Task: estimate the HSE06 result for ZrPdAuIn in F-43m, cubic.
Answer: volume 18.5 Å3/atom

Q: What does r2SCAN give for NiZn7 in Fm-3m?
A: The volume is 13.3 Å3/atom.

Q: What does rVV10 give for C25H23NO in C2, monoclinic?
A: The volume is 9.1 Å3/atom.
Measurements on it find a volume of 9.46 Å³/atom (150 K, diffraction).

Q: What does EAM (force field) give for Mo6Ni7 in R-3m, rhombohedral (+2% uniaxial strain along [1-100])?
A: The volume is 13.5 Å3/atom.